## orthorhombic Zn2Mg3S2Te3 (Imm2)
HISS results
calculated band gap E_g: 2.74 eV

## trigonal Al2Mg2Se5 (P-3m1), at 1 GPa
GLLB-SC results
hole conductivity effective mass (directional harmonic mean): 0.733 m₀

## orthorhombic SnCu2O2Te (Imm2)
DFT-PBEsol results
remark: doubtful: it relaxed to a cell whose proportions differ from the given one's by over 8%
mean density of states in a window of roughly ±0.2 eV centred on E_F: 0.730 states/eV per atom

## Hf3In5 (Pmmm)
SevenNet-l3i5 (machine-learned potential) results
heat of formation: -0.12 eV/atom

## tetragonal NbNaO3 (P4mm)
RS-DDH results
calculated band gap E_g: 3.41 eV
experimental value: NbNaO3 (Pbcm): band gap = 3.48 eV

## tetragonal FeCuSr2O3Se (P4/nmm)
vdW-DF-C09 results
remark: doubtful: it includes the strain energy of another functional's geometry
heat of formation: -2.04 eV/atom

## tetragonal CdBeGe2P4 (I-4)
DFT (LDA) results
remark: doubtful: it includes the strain energy of another functional's geometry
heat of formation: -0.15 eV/atom

## tetragonal CuAu2Sb (P4/mmm), on the lattice of Au2CuBi
DFT (r2SCAN) results
mean nearest-neighbor separation: 2.829 Å
mean distance d_avg of the 14 nearest atoms from the Sb site: 3.267 Å

## FeRh2In3 (P4/mmm)
SCAN results
remark: not the ground state; doubtful: it includes the strain energy of another functional's geometry
heat of formation: -0.26 eV/atom

## rhombohedral CS14 (R-3m)
r²SCAN+rVV10 results
volume per atom: 25.4 A^3/atom
experimental value: volume = 25.30 Å³/atom (diffraction)

## orthorhombic Ni5CoFe (Imm2)
DFT-PBEsol results
net magnetization: 1.03 μB/atom

## cubic BiLi (Pm-3m)
SevenNet-l3i5 (machine-learned potential) results
heat of formation: -0.35 eV/atom

## triclinic Hg3STe2 (P1)
DFT (r2SCAN) results
remark: doubtful: a label or description may not fit the structure that was computed
energy per atom referenced to the C2-ordered phase with 38% unlike pairs: 2.279 meV/atom

## K2MnGeF6 (R-3), spins parallel
mBEEF results
highest spin magnetic moment among all atomic sites: 4.600 Bohr magnetons

## stannite SnCdCu2S4 (I-42m), +1% uniaxial strain along [100]
DFT (r2SCAN) results
calculated E_g^dir: 0.299 eV
experimental value: unstrained SnCdCu2S4 (tetragonal, I-42m): band gap = 1.39 eV

## monoclinic AgLi5Se4 (C2/m)
TM results
reflectivity at 589 nm: 18.06 %
index of refraction n for 589 nm light: 1.428
optical constant k at λ = 589 nm: 1.037
index of refraction n for 193 nm light: 2.066
optical constant k at λ = 193 nm: 1.425